{"formula": "half-Heusler ScPdSb", "sg": "F-43m", "case": "Sr substitutional on Sc, 1 out of 8", "xc": "r2SCAN+D3(BJ)-ATM", "calculated largest gap near EF [eV]": 0.399, "calculated HOMO-LUMO energy gap ΔEHL [eV]": 0.000, "expt.": "undoped ScPdSb (F-43m): band gap = 0.23 eV"}
{"formula": "NiAgCu2", "sg": "P-3m1", "xc": "PBE", "lowest ω_opt(Γ) (< 0 if imaginary) [cm⁻¹]": 58.41}
{"formula": "Cd6S5Te", "sg": "P3m1", "case": "Li substitutional on Cd (site 4 of 6), doped with 4.17% lithium", "xc": "PBEsol", "remark": "doubtful: the moment doesn't fit the electron count, so bands are partly filled on this k-mesh", "total spin magnetic moment of the cell [μ_B]": 0.557, "maximum local spin moment [μ_B]": 0.059}
{"formula": "Nb2C", "sg": "Pnma", "case": "N substitutional on C, 1 out of 8", "xc": "PBEsol", "DOS near EF (about ±0.4 eV) [states/eV per atom]": 0.409}
{"formula": "PdPb2Sn2", "sg": "P2/c", "xc": "PET-MAD-S 1.6 (machine-learned potential)", "polycrystalline shear modulus in the Voigt-Reuss-Hill approximation [GPa]": 14.54, "VRH Young's modulus [GPa]": 39.63}
{"formula": "BeZn2S3", "sg": "P3m1", "case": "neutral native Be interstitial, 24-site supercell, all Δμ = 0 relative to the elemental phases", "xc": "r2SCAN", "energy of formation [eV]": 3.74}
{"formula": "RuNbO4", "sg": "Cmmm", "xc": "PBEsol", "DOS near EF (about ±0.4 eV) [states/eV per atom]": 0.655}
{"formula": "MgMnS3", "sg": "R-3", "case": "Cr substitutional on Mn, 1 out of 6", "xc": "MACE-MPA-0 (machine-learned potential)", "substitutional energy [eV]": -0.10}
{"formula": "CuTe2Cl", "sg": "P21/c", "xc": "LDA", "remark": "doubtful", "directionally averaged hole effective mass (harmonic mean) [m_0]": 1.379}
{"formula": "MgAg2La(110) surface", "sg": "Fm-3m", "case": "5.0 Å thick film", "xc": "PBEsol", "DOS near EF (about ±0.2 eV) [states/eV per atom]": 0.838}
{"formula": "Zr2Ti2CrN5", "sg": "Immm", "case": "(010) surface, 4.4 Å film", "xc": "r2SCAN", "net magnetization [μ_B/atom]": 0.27}
{"formula": "NaScSTe", "sg": "R3m", "xc": "BLYP", "directionally averaged hole effective mass (harmonic mean) [m_0]": 0.376}
{"formula": "Li4C2SO5", "sg": "C2", "xc": "MACE-MPA-0 (machine-learned potential)", "transverse acoustic velocity vT in polycrystalline form [km/s]": 3.247, "Debye temperature from elastic constants [K]": 478.3}
{"formula": "MnP-type FeP(100) surface", "case": "5.1 Å thick film", "xc": "PBEsol", "remark": "not the ground state", "mean nearest-neighbour distance [Å]": 2.216, "film thickness measured between the outermost atomic centers [Å]": 4.395, "minimum nearest-neighbour distance [Å]": 2.197}
{"formula": "2H-CuInO2", "sg": "P63/mmc", "case": "neutral Cu interstitial, 32-atom cell, from the pure elements", "xc": "MACE-MPA-0 (machine-learned potential)", "energy of formation [eV]": 1.77}
{"formula": "MoW2O9", "sg": "Cmmm", "xc": "MACE-MPA-0 (machine-learned potential)", "polycrystalline shear modulus in the Voigt-Reuss-Hill approximation [GPa]": 94.67, "VRH Young's modulus [GPa]": 237.0, "highest Γ-point phonon frequency of the simulation cell [cm⁻¹]": 926.2, "Poisson's ratio (Hill)": 0.251, "polycrystalline longitudinal sound velocity [km/s]": 7.282, "transverse acoustic velocity vT in polycrystalline form [km/s]": 4.196}
{"formula": "CuSb4AlTe8", "sg": "C2/m", "xc": "SevenNet-0 (machine-learned potential)", "remark": "doubtful: it includes the strain energy of another functional's geometry", "formation energy [eV/atom]": -0.16}
{"formula": "CaMoO4(001) surface", "sg": "I41/a", "case": "11.1 Å thick film", "xc": "r2SCAN", "ionization potential (IP) [eV]": 7.73}
{"formula": "NaIn2", "sg": "P6/mmm", "case": "neutral B interstitial, 36-atom supercell, Na-rich conditions", "xc": "r2SCAN", "remark": "doubtful: it includes the strain energy of another functional's geometry", "energy of formation [eV]": 2.03}
{"formula": "SbSeI", "sg": "Pnma", "xc": "HSE06@PBE", "calculated E_gap [eV]": 1.94, "expt.": "optical gap = 1.63 eV (optical absorption)"}
{"formula": "AuGaO3(010) surface", "sg": "Cc", "case": "18.8 Å thick film", "xc": "HSE06@PBE", "calculated direct band gap [eV]": 2.730}
{"formula": "Cs4Os8O23N", "sg": "C2", "xc": "r2SCAN", "a-axis lattice constant [Å]": 10.15, "unit-cell edge length b [Å]": 10.16, "c [Å]": 10.15}
{"formula": "ordered Hf0.6Zr0.4N", "sg": "Immm", "xc": "AM05", "DOS near EF (about ±0.4 eV) [states/eV per atom]": 0.298}
{"formula": "Sn2PtS4Se2", "sg": "P3m1", "case": "As substitutional on Se (next to 3 Pt), 1 out of 8", "xc": "SevenNet-l3i5 (machine-learned potential)", "remark": "doubtful: it includes the strain energy of another functional's geometry", "substitutional energy [eV]": 0.39}